Computed values

L12 Pt3Sn (Pm-3m, no. 221), at 2.5 GPa by PBEsol → density of states within about 0.2 eV of the Fermi energy 0.298 states/eV per atom, Fermi velocity averaged over the Fermi surface 3.129 10⁵ m/s
Ce-Ga compound Ce3Ga (Pm-3m, no. 221) by PBEsol (remark: doubtful) → density of states within about 0.2 eV of the Fermi energy 3.130 states/eV per atom, largest local spin magnetic moment μ_spin 0.256 μB
L12 Ni3Pt (Pm-3m, no. 221) by r2SCAN → density of states within about 0.2 eV of the Fermi energy 1.248 states/eV per atom, spin polarization P close to the Fermi level -76.81 %, G_H 90.52 GPa, E_Hill 239.7 GPa, single-crystal elastic constant C11 324.6 GPa, single-crystal elastic constant C12 177.8 GPa
indium aluminum oxide (InAlO3) (Pm-3m, no. 221), at 6 GPa by LDA (VWN) → density of states within about 0.2 eV of the Fermi energy 0.259 states/eV per atom
Cd-Y-Pb compound Cd3Y2Pb3 (P-6m2, no. 187) by PW91 → density of states within about 0.2 eV of the Fermi energy 0.536 states/eV per atom
WVSeTe3 (P3m1, no. 156) by rSCAN → density of states within about 0.2 eV of the Fermi energy 0.192 states/eV per atom, spin polarization P close to the Fermi level 56.12 %, largest local spin magnetic moment μ_spin 1.207 μB
rock-salt VC (Fm-3m) by PBEsol → density of states within about 0.2 eV of the Fermi energy 0.544 states/eV per atom, Fermi velocity averaged over the Fermi surface 4.802 10⁵ m/s, E_Hill 550.1 GPa, single-crystal elastic constant C11 701.8 GPa, single-crystal elastic constant C12 142.7 GPa, single-crystal elastic constant C44 194.8 GPa; vs observed: Young's modulus 430 GPa (polycrystal, ultrasonic)
Ti5NiBSi2 (Amm2, no. 38), +2% biaxial strain in the (001) plane by rSCAN → density of states within about 0.2 eV of the Fermi energy 0.859 states/eV per atom, strain energy 8.672 meV atom⁻¹, avg. in-plane stress (+ = tension) 5.595 GPa
palladium platinum silicide (PdPt3Si4) (I4mm, no. 107) by revTPSS → density of states within about 0.2 eV of the Fermi energy 0.161 states/eV per atom
Ni4InBi (P-6m2) by r2SCAN → density of states within about 0.2 eV of the Fermi energy 0.691 states/eV per atom
eta-AuSn4 (Ccce, no. 68), +1.5% biaxial strain in the (010) plane by SCAN → density of states within about 0.2 eV of the Fermi energy 0.429 states/eV per atom, strain energy 3.266 meV atom⁻¹, avg. in-plane stress (+ = tension) 1.258 GPa
HfSeTe (P-3m1, no. 164) by RPBE → density of states within about 0.2 eV of the Fermi energy 0.259 states/eV per atom